When Cu6Br5Cl (space group #157) is calculated with GFN1-xTB (tight binding), the atomic volume is 23.9 A^3/atom. We ran PET-MAD-S 1.6 (machine-learned potential) on beta-diniobium nitride and found that its atomic volume is 13.5 A^3/atom. When iron palladium (space group #194) is calculated with MEAM (force field), the atomic volume is 13.6 A^3/atom. When LaCeNi5Cu5 (space group #38) is calculated with SevenNet-0 (machine-learned potential), the atomic volume is 14.6 A^3/atom. When WMoSi4 (space group C2/m) is calculated with SevenNet-0 (machine-learned potential), the atomic volume is 13.7 A^3/atom. We ran DFT (PBEsol) on TiPdSi2 (space group #11) and found that its atomic volume is 14.7 A^3/atom. When In2AlGaO6 (space group R3) is calculated with r²SCAN+D3(BJ), the atomic volume is 10.7 A^3/atom. When Al4As3P (space group #215) is calculated with LAK, the atomic volume is 22.8 A^3/atom. When alpha-diplatinum silicide is calculated with DFT (PBE), the atomic volume is 15.8 A^3/atom. As measured, Pt2Si (I4/mmm) has a volume of 15.49 Å³/atom (diffraction). When GeSiO4 (space group #22) is calculated with SevenNet-l3i5+D3(BJ) (machine-learned potential), the atomic volume is 15.1 A^3/atom. When TaNb3O10 (space group #8) is calculated with DFT (LDA), the atomic volume is 13.5 A^3/atom. When TaWS2Se2 (space group #187) is calculated with DFT (LDA), the atomic volume is 18.9 A^3/atom. When Fe4TeS7 (space group R3) is calculated with DFT (PBE), the atomic volume is 14.2 A^3/atom. We ran PET-OMAD-S+D3(BJ) (machine-learned potential) on InSb3Te6 (space group #6) and found that its atomic volume is 29.2 A^3/atom. We ran DFT (r2SCAN) on scheelite-type barium tungstate (space group #88) and found that its atomic volume is 16.8 A^3/atom. When V4Co2Ni2SiGe3 (space group #42) is calculated with DFT (PBE), the atomic volume is 14.0 A^3/atom. When CdPSe3 (space group R-3) is calculated with rev-vdW-DF2, the atomic volume is 25.0 A^3/atom. We ran r²SCAN+rVV10 on lead monoxide (space group #129) and found that its atomic volume is 19.8 A^3/atom. In the lab, PbO (P4/nmm) shows a volume of 19.83 Å³/atom (295 K, diffraction). We ran DFT (PBEsol) on Al2SiO5 (space group #63) and found that its atomic volume is 9.3 A^3/atom. Experiment gives Al2SiO5 (P-1) a volume of 9.13 Å³/atom (diffraction). We ran DFT (PBE) on AlB2-type DyGa2 and found that its atomic volume is 21.8 A^3/atom. As measured, it has a volume of 20.70 Å³/atom (diffraction). When indium(III) antimonide-I is calculated with PET-OMat-S (machine-learned potential), the atomic volume is 36.5 A^3/atom. Experimentally, it has a volume of 33.85 Å³/atom (diffraction). We ran DFT (PBE) on Mo3Al3SiGe2 (space group C2) and found that its atomic volume is 15.0 A^3/atom. When Hf2ZnHgO6 (space group #146) is calculated with DFT (PBE), the atomic volume is 12.9 A^3/atom. When NiRuSi4 (space group #123) is calculated with PET-OMat-S (machine-learned potential), the atomic volume is 14.3 A^3/atom.